compound; symmetry; case; method; remark; result; measured
Al3InN4; P63mc; -; PBEsol; -; V/N 12 Å3/atom; -
Ag2Cu2ZnCd; Imm2; -; optB88-vdW; doubtful: it includes the strain energy of another functional's geometry; ΔH_mix relative to AgCuCd (Imma) and AgCuZn (Imma) 0.239 meV per atom; -
(11-20) Li3As surface; P6/mmm; 9.0 Å thick layer; PBEsol; -; ionization potential 4.1 eV; -
Ga2AlSb3; P3m1; (11-20) surface, 6.6 Å film; PBE; -; EA 4.6 eV; -
Nb; -; slab cut parallel to the (001) plane, ≈10-Å-thick layer; PW91; -; work function Φ 3.2 eV; -
(111) Ge surface; -; 16.6 Å slab, dangling bonds saturated with H; r2SCAN; doubtful: it includes the strain energy of another functional's geometry; excess energy per unit surface area vs. the bulk and free H2 molecules 0.282 J m⁻²; -
rock-salt YbS; Fm-3m; (001) surface, 14.1 Å film; HSEsol; 4f levels left out; EA 2.9 eV; -
(100) TiW4 surface; C2/m; 12.9 Å thick layer; PBE; -; "mean nearest-neighbour distance 2.640 angstrom; extent of the slab's atomic coordinates along the surface normal 11.28 angstrom; shortest interatomic contact 2.537 angstrom"; -
(111) L12 ScIn3 surface; Pm-3m; 7.7 Å thick layer; PBEsol; -; γ_surf 0.8 J m⁻²; -
Ba2PbTi3O9; P3m1; -; revPBE; -; E_f -2.8 eV per atom; -
(11-20) Li4AgCuSb2 surface; R3m; 4.6 Å thick layer; PBE; -; γ_surf 0.5 J m⁻²; -
BN; -; Al-on-B substitution (Al_B) in a sheet, substituted fraction x = 1/16; PBE; doubtful; EA 2.0 eV; -
Sn3Si7; Cm; -; r2SCAN; -; "lattice constant a 7.082 angstrom; lattice parameter b 4.089 angstrom; length of lattice vector c 16.93 angstrom"; -
ScVSi2S2; P4mm; Ti substituting for V, 1 in 4; PBE; -; substitution energy E_sub -1.4 eV; -
NbCrN; P4/nmm; Ti-on-Cr substitution (Ti_Cr), substituted fraction x = 1/8; r2SCAN; -; substitution energy E_sub -0.8 eV; -
LiSbO2; P4mm; freestanding sheet, 1 ML; PBE0@PBE; doubtful; EA 2.6 eV; -
phi-AgIn2; I4/mcm; (101) surface, 4.5 Å film; PBE; -; "mean nearest-neighbour distance 2.921 angstrom; extent of the slab's atomic coordinates along the surface normal 3.241 angstrom; shortest interatomic contact 2.910 angstrom"; -
(101) C16 Zr2Ni surface; -; 10.2 Å thick layer; PBE; -; γ_surf 1.7 J m⁻²; -
SnSiGeC; Imm2; -; r2SCAN; -; average DOS within approximately ±0.4 eV of the Fermi level 0.295 states/eV per atom; -
Pt4SiGe3; Pm; -; MACE-MPA-0 (machine-learned potential); -; V/N 16 Å3/atom; -
Si2C3; I-4m2; neutral C vacancy (V_C) (site 4 of 4), 50-atom supercell, C-rich conditions; LDA; -; defect formation energy 3.4 eV; -
KNaH2; -; (110) film, about 10 Å thick ({100} on the underlying cubic axes), with Tl for the outermost K; LDA; -; ionization potential 3.7 eV; -
CaGeSi; R3m; (11-20) surface, 3.9 Å film; r2SCAN; doubtful; EA 2.8 eV; -
SnBeS2; Cm; freestanding sheet, 1 ML; HSE06@PBE; -; calculated smallest direct gap 3.624 eV; -
FeAsTe3; -; freestanding sheet; RPBE; -; work function Φ 4.6 eV; -
Hf2GeSi3N8; Cm; -; LDA; doubtful: it includes the strain energy of another functional's geometry; ΔH_mix relative to Ge3Si3N8 (Imm2) and Hf3Si3N8 (Imm2) 68.38 meV per atom; -
MgCdZnO3; P3m1; P-on-O substitution (P_O) (next to 3 Cd and 1 Mg), substituted fraction x = 1/18; PBEsol; -; "net spin magnetic moment per cell 1.08 μ_B; highest spin moment of any atom 0.346 μ_B"; -
Zr3GeO8; I-42m; -; PBEsol; -; V/N 11 Å3/atom; volume 10.91 Å³/atom (diffraction)
hexagonal Pd2Si; -; -; PBE; -; average DOS within approximately ±0.4 eV of the Fermi level 0.213 states/eV per atom; -
rutile TiO2; P42/mnm; (100) surface, 11.5 Å film; HSE06; -; EA 5.1 eV; TiO2 (rutile, P42/mnm): electron affinity 4 eV (single crystal, vacuum-reduced n-type, derived using Au work function 4.9 eV, Au Schottky barrier height)
(11-20) InAlN2 surface; P3m1; 6.7 Å thick layer; PBE; -; ionization potential 5.4 eV; -
SrCaCd2Br8; -; sheet; LDA; doubtful: it includes the strain energy of another functional's geometry; mixing energy relative to isostructural CaCdBr4 and SrCdBr4 sheets 0.556 meV per atom; -